DFT results

DFT (r2SCAN) predicts that Mo2SiP (Pmn21) has a phonon-limited resistivity at 300 K of 50.5 μΩ cm. DFT (r2SCAN) gives SrMg2Ag4 (I4/mmm) a phonon-limited resistivity at 300 K of 10.9 μΩ cm. DFT-PBEsol predicts that YNi3Si2 (Cmmm) has a phonon-limited resistivity at 300 K of 16.8 μΩ cm. DFT-PBEsol gives ScHf2N2 (Immm) a phonon-limited resistivity at 300 K of 26.5 μΩ cm. DFT (r2SCAN) gives Sc3CuAl3Ge2 (P-62m) a phonon-limited resistivity at 300 K of 31.4 μΩ cm. DFT (r2SCAN) gives Mg2Pd2Al (Immm) a phonon-limited resistivity at 300 K of 11.2 μΩ cm. DFT (r2SCAN) gives TaTiZnGa (I-4m2) (lattice parameters set to ZrTiZnGa values) a phonon-limited resistivity at 300 K of 29.7 μΩ cm. DFT-PBEsol predicts that ScZrN (P-6m2) has a phonon-limited resistivity at 300 K of 39.1 μΩ cm. DFT-PBEsol gives Ti2Se (P4/nmm) (remark: doubtful) a phonon-limited resistivity at 300 K of 68.3 μΩ cm. DFT-PBEsol predicts that WPdNi4 (F-43m) has a phonon-limited resistivity at 300 K of 32.7 μΩ cm. DFT-PBEsol gives CuAl5 (I4/mcm) a phonon-limited resistivity at 300 K of 10.4 μΩ cm. DFT (r2SCAN) predicts that V3ZnCu (I4mm) has a phonon-limited resistivity at 300 K of 49.6 μΩ cm. DFT-PBEsol predicts that TaCuZn2 (P4mm) has a phonon-limited resistivity at 300 K of 11.4 μΩ cm. DFT (r2SCAN) gives LaSc2NO2 (P-3m1) a phonon-limited resistivity at 300 K of 13.8 μΩ cm. DFT-PBEsol gives Ta2GeSi3 (Amm2) a phonon-limited resistivity at 300 K of 10.0 μΩ cm. As measured, TaGe0.5Si1.5 (alloy, P6222) has a resistivity of 73 μΩ cm (298 K). DFT (r2SCAN) predicts that Zr2B (R3m) has a phonon-limited resistivity at 300 K of 66.9 μΩ cm. DFT-PBEsol gives BaPd2P4 (I4/mmm) (lattice parameters set to BaNi2P4 values) a phonon-limited resistivity at 300 K of 31.5 μΩ cm. DFT (r2SCAN) gives BaNbNiAs2 (I-4m2) a phonon-limited resistivity at 300 K of 126.7 μΩ cm. DFT-PBEsol predicts that ZrV2N (P4/nmm) (lattice parameters set to ZrTa2N values) (remark: doubtful) has a phonon-limited resistivity at 300 K of 129.9 μΩ cm. DFT (r2SCAN) predicts that ZrCoSi2 (R-3m) has a phonon-limited resistivity at 300 K of 22.4 μΩ cm. DFT (r2SCAN) gives Ta3WMo2 (P4/mmm) a phonon-limited resistivity at 300 K of 6.0 μΩ cm. DFT (r2SCAN) gives BaNi2As2 (C2/m) a phonon-limited resistivity at 300 K of 46.3 μΩ cm. Experiment gives BaNi2As2 (I4/mmm) a resistivity of 70 μΩ cm (in the basal plane, 295 K, four-probe). DFT (r2SCAN) gives Zr2ZnIn (Cmmm) a phonon-limited resistivity at 300 K of 26.4 μΩ cm. DFT (r2SCAN) predicts that V2AlO (P63/mmc) has a phonon-limited resistivity at 300 K of 59.0 μΩ cm.